Calculated properties

formula & symmetry & case & theory & remark & result & expt. \\
\hline
Li2ZnGe & F-43m & Cu substituting for Zn, 1 in 8 & rev-vdW-DF2 & - & density of states within about 0.4 eV of the Fermi level 0.074 states/eV per atom & - \\
2H-molybdenum(IV) sulfide & - & neutral missing molybdenum atom (v_Mo), supercell size: 24 atoms & HSE06 & doubtful: the moment doesn't fit the electron count, so bands are partly filled on this k-mesh & theoretical gap between filled and empty levels 0.000 eV; net spin moment of the cell 1.5 μB; largest spin moment on one atom 0.149 μB & - \\
orthorhombic PtNiSi2 & Pmn21 & - & WC & - & energy of formation -0.60 eV per atom & - \\
monoclinic WMoGeSi3 & Cm & - & PBEsol & - & energy of formation -0.41 eV per atom & - \\
(0001) D019 WIr3 surface & P63/mmc & 4.4 Å thick film & r2SCAN & - & theoretical band gap 0.00 eV & - \\
orthorhombic ordered PbS0.5Se0.5 & Pmn21 & - & PBEsol & - & energy of formation -0.53 eV per atom & - \\
gray tin (tin) & - & - & PBE & - & lattice constant a 6.655 Å; density 5.349 g/cm³; mean distance to the nearest neighbour 2.882 Å; mean distance from Sn to its 4 nearest neighbours 2.882 Å & a = 6.489 Å (diamond structure), density = 5770 kg/m³ (grey, 298 K) \\
orthorhombic Na2Ge2Se5 & Cmcm & selenium-site arsenic (As_Se) (site 2 of 5), 1 in every 20 substituted & PBEsol & doubtful & substitution energy 1.98 eV & - \\
monoclinic SnBiSbTe4 & C2/m & - & rVV10 & - & theoretical smallest direct gap 0.233 eV & - \\
Rh & Fm-3m & (111) surface, 19.7 Å film & MEAM (force field) & - & surface energy 2.60 J/m² & - \\
moganite (silicon dioxide) & - & (001) slab, 13.7 Å thick film & r2SCAN & - & mean distance to the nearest neighbour 1.586 Å; distance between the film's outermost nuclei 12.47 Å; shortest distance between two atoms 1.528 Å & - \\
wurtzite AlN & P63mc & - & PBE+D4 & - & theoretical smallest direct gap 4.133 eV & band gap = 5.9 eV \\